compound & space group & system & experiment & functional & remark & result \\
\hline
AlBGa4N6 & P3m1 & - & - & rev-vdW-DF2 & - & effective mass of electrons 0.26 m0 \\
MoW3S2Se6 & - & sheet, +1% biaxial strain in its plane & - & HSE06@PBE & - & computed Eg^dir 2.019 eV \\
AlB7N8 & Imm2 & external pressure of 4 GPa & - & DFT (LDA) & - & effective mass of electrons 0.98 m0 \\
TiAl (titanium aluminide) & P2/m & - & TiAl (P4/mmm): formation enthalpy = -80.2 kJ/mol & r2SCAN+rVV10 & doubtful: it includes the strain energy of another functional's geometry & formation enthalpy -0.4 eV per atom \\
MgNiCr4O8 & F-43m & +3.6% biaxial strain in the (111) plane & - & rSCAN & doubtful & density of states N(E) averaged over approximately EF ± 0.4 eV 0.343 states/eV per atom; spin polarisation of the electronic states near the Fermi level 3.34 % \\
Ta6WB7 & C2/m & - & - & MACE-MPA-0 (machine-learned potential) & - & bulk elastic modulus 335 GPa \\
cubic cesium thallium trichloride & Fm-3m & - & CsTlCl3 (perovskite): optical gap = 2.5 eV (approximate) & revPBE & - & computed electronic band gap 0.5 eV \\
Cd2SnO4 (cadmium orthostannate) & Imma & using the Zn2SnO4 cell parameters & - & DFT-PBE & doubtful & direction-averaged hole mass mh (harmonic mean) 1.897 m0 \\